* WV2O6 in P42/mnm, Mg substituting for W, 1 in 4: DFT-PBEsol average DOS within approximately ±0.4 eV of the Fermi level 0.472 states/eV per atom, spin polarization near E_F 59.30 %, net μ_spin per cell 11.72 μ_B, largest on-site spin moment 1.242 μ_B
* rhombohedral H3SeBr in R3m: rev-vdW-DF2 (remark: doubtful: it relaxed to a cell whose proportions differ from the given one's by over 8%) stiffness matrix element C44 10.33 GPa, ν_H 0.287
* orthorhombic CdNaAs in Pnma, (010) facet, 8.9 Å film: MVS conduction band minimum below the vacuum level 3.10 eV
* stannite HgCu2SiTe4 in I-42m, Bi_Hg, 1 in 5: DFT-HSE06 (remark: doubtful) theoretical width of the largest electronic gap close to E_F 0.563 eV
* h-BN in P63/mmc, Fe substituting for B, 1 in 24: N12 net μ_spin per cell 1 μ_B, largest on-site spin moment 0.888 μ_B
* tetragonal Al2GaBN4 in I-4, (100) facet, 4.2 Å film: r2SCAN+D3(BJ)-ATM conduction band minimum below the vacuum level 3.59 eV
* orthorhombic AuLaSrSTe2 in Cmcm, neutral La_Au, 36-atom cell: DFT-HSE06 (remark: doubtful: the moment doesn't fit the electron count, so bands are partly filled on this k-mesh) theoretical width of the largest electronic gap close to E_F 1.146 eV, theoretical HOMO-LUMO energy gap ΔE_HL 0.000 eV, net μ_spin per cell 1.75 μ_B, largest on-site spin moment 0.327 μ_B
* tetragonal NiNb in P4/nmm: DFT-PBEsol average DOS within approximately ±0.4 eV of the Fermi level 0.722 states/eV per atom, Voigt–Reuss–Hill shear modulus 46.75 GPa, Young's modulus (Voigt–Reuss–Hill average) 130.5 GPa, stiffness matrix element C11 237.6 GPa, stiffness matrix element C12 222.0 GPa, stiffness matrix element C13 164.3 GPa [experiment: NiNb (amorphous): Young's modulus 132 GPa (298 K)]
* monoclinic NiPt2HfSi4 in Pm, neutral Hf_Ni, 32-atom cell: DFT-HSE06 average DOS within approximately ±0.4 eV of the Fermi level 0.303 states/eV per atom
* SnTi2, (10-10)-cut slab, about 8 Å thick, with Si for the outermost Sn: DFT-r2SCAN (remark: doubtful) work function Φ 3.97 eV
* NiAs-type MgTe: MACE-MPA-0 (machine-learned potential) atomic volume 26.6 Å³ per atom [experiment: MgTe (P63mc): volume 32.42 Å³/atom (diffraction)]
* TlCdSbBr6 in P312, (11-20) surface, 14.3 Å film: DFT-PBEsol conduction band minimum below the vacuum level 3.70 eV
* AlOs, (110)-cut slab, about 11 Å thick, with Ir for the outermost Os: PBEsol+SOC work function Φ 5.07 eV
* monoclinic TlMoOCl4 in C2, two-dimensional crystal, 1 layer: r2SCAN+rVV10 conduction band minimum below the vacuum level 5.56 eV
* trigonal Ga2Cu2ScCa in P-3m1: r2SCAN+D3(BJ)-ATM formation energy -0.51 eV/atom
* rhombohedral BaSb2Al2O7 in R32, Ga_Al, 1 in 8: DFT-PBEsol theoretical width of the largest electronic gap close to E_F 3.237 eV, theoretical HOMO-LUMO energy gap ΔE_HL 3.237 eV
* cubic W3UN8 in Pm-3m: DFT-PBEsol (remark: doubtful: the cell and its end members may not have kept one structure) formation energy referenced to the Fm-3m phases of UN2 and WN2 47.72 meV/atom
* cubic Co3Cr in Pm-3m: DFT-PBEsol (remark: doubtful) average DOS within approximately ±0.4 eV of the Fermi level 1.246 states/eV per atom
* tetragonal Ni2MoTi3 in P4/mmm, neutral V_Ti (next to 4 Mo, 4 Ni and 6 Ti), 24-atom cell, from the pure elements: DFT-r2SCAN defect formation enthalpy ΔH_f 2.98 eV
* FeNi14Si in P4/mmm, neutral Si-on-Ni antisite (site 3 of 5), 32-atom cell, from the pure elements: optPBE-vdW (remark: doubtful: it includes the strain energy of another functional's geometry) defect formation enthalpy ΔH_f -1.35 eV
* hexagonal ordered MoSSe0.5Te0.5 in P-6m2, I_Se, 1 in 6: r2SCAN+D3(BJ) net μ_spin per cell 0.994 μ_B, largest on-site spin moment 0.230 μ_B
* MgZn7O8 in Cm, neutral Zn vacancy (site 1 of 7), 32-atom cell, from the pure elements: r2SCAN+rVV10 (remark: doubtful: it includes the strain energy of another functional's geometry) defect formation enthalpy ΔH_f 6.20 eV
* orthorhombic CdPb2S3 in Immm: DFT-HSE06 theoretical bandgap energy 1.19 eV
* In4Se3S in Pm, sheet, 1 layer: rVV10 cleavage energy E_cl 0.33 J m-2